Calculated properties

compound  symmetry  case  theory  remark  result  lab value
NaMgAs  P4/nmm, No. 129  +2.4% biaxial strain in the (001) plane  revPBE+D3(BJ)  -  energy relative to the unstrained cell 5.936 meV/atom; mean in-plane stress, positive in tension 1.796 GPa  -
Ga4AsPSb2  Pm, No. 6  -  DFT-PBE  doubtful  elastic Debye temperature 294.9 K  -
FePtNi  P3m1  -  SCAN  -  density of states within about 0.2 eV of the Fermi level 0.768 states/eV per atom; mean Fermi velocity 4.431 10⁵ m/s; spin polarisation near the Fermi level -59.81 %; largest spin moment on one atom 3.046 μB  -
CuAlTi2O6  R3, No. 146  +2.4% biaxial strain in the (0001) plane  rigid-ion Morse (force field)  -  volume 10 Å³ per atom  -
WAsBr  P-3m1, No. 164  -  PBE+D3(BJ)  -  calculated band gap 0.0 eV  -
niobia (Nb2O5)  Cmmm, No. 65  -2.4% uniaxial strain along [100]  WC  -  calculated smallest direct gap 2.178 eV  unstrained Nb2O5 (orthorhombic, Pbam): band gap 3.5 eV
Si5C4Ge  Imm2, No. 44  -  DFT-PBEsol  -  density of states within about 0.2 eV of the Fermi level 0.097 states/eV per atom  -
boron monoarsenide (BAs)  P6_3/mmc, No. 194  -  hybrid DFT (HSE06)  -  calculated band gap 0.0 eV  BAs (cubic (zinc blende), F-43m): band gap 1.82 eV (single crystal, 300 K, UV-visible absorption)
LiBS2  P3m1  +2% uniaxial strain along [0001]  DFT (r2SCAN)  -  mean electron effective mass 0.39 electron masses  -
Zn2SeTe  P3m1, No. 156  -1% biaxial strain in the (11-20) plane  PBE+D3  without LO-TO splitting  highest zone-center phonon frequency 221 cm⁻¹  -
FeCoO2  P3m1, No. 156  -  DFT-PBEsol  -  volume 9 Å³ per atom  -
K3LaCl6  Fm-3m, No. 225  -  HSE06@PBE  -  calculated smallest direct gap 5.767 eV  -
AuInO2  R-3m, No. 166  -2% uniaxial strain along [11-20]  DFT (r2SCAN)  -  mean transverse strain 0.542 %  -
HfZr2SiO8  P-4m2, No. 115  -  MACE-MPA-0+D3(BJ) (machine-learned potential)  -  lowest optical phonon at the zone centre (negative if imaginary) -248.1 cm⁻¹  -
technetium mononitride (TcN)  P6_3/mmc, No. 194  +2.4% biaxial strain in the (0001) plane  CHGNet 0.3.0 (machine-learned potential)  -  volume 10 Å³ per atom  -
HfZr2TiO8  P-42m, No. 111  -  DFT-PBE  -  static dielectric constant 33  -
TiMoN2  P3m1, No. 156  -  PET-MAD-S 1.6 (machine-learned potential)  -  shear modulus (Hill average) 31.21 GPa; Young's modulus (Hill average) 89.37 GPa; elastic constant C11 287.9 GPa; elastic constant C12 134.5 GPa; elastic constant C13 179.6 GPa; elastic constant C33 507.6 GPa  -
Sb2SeTe2  -  2D sheet, +1% biaxial strain in its plane  DFT-PBE  doubtful  electron affinity 4.4 eV  -
lonsdaleite-type elemental tin  -  -  DFT-PBEsol  -  shear modulus (Hill average) 23.39 GPa; Young's modulus (Hill average) 59.42 GPa; elastic constant C11 77.48 GPa; elastic constant C12 29.68 GPa; elastic constant C13 20.77 GPa; elastic constant C33 90.35 GPa  Sn (I41/amd): shear modulus 20.8 GPa; Sn (β, I41/amd): Young's modulus 50 GPa (298 K)
MoCuCo2  P4/mmm, No. 123  -  SevenNet-0 (machine-learned potential)  doubtful: it relaxed to a cell whose proportions differ from the given one's by over 8%  formation energy 0.1 eV per atom  -
Cu3SbSe4  I-42m, No. 121  -  DFT (r2SCAN)  -  lattice constant a 5.665 Å; lattice constant c 11.29 Å; density 5.758 g/cm³; mean distance to the nearest neighbour 2.426 Å; shortest distance from Se to its first shell of neighbours 2.399 Å; longest distance from Se to its first shell of neighbours 2.610 Å  a = 5.645 Å (famatinite), density 5.77 g/cm³
Ni2GeSi  Pmn2_1, No. 31  -  DFT (r2SCAN)  -  density of states within about 0.2 eV of the Fermi level 0.293 states/eV per atom  -
GeZrO4  P-4m2, No. 115  -  HSE03  -  calculated band gap 2.1 eV  -
Cd3PAs  Cmme, No. 67  -  PET-MAD-S 1.6 (machine-learned potential)  -  shear modulus (Hill average) 19.98 GPa; Young's modulus (Hill average) 53.68 GPa  -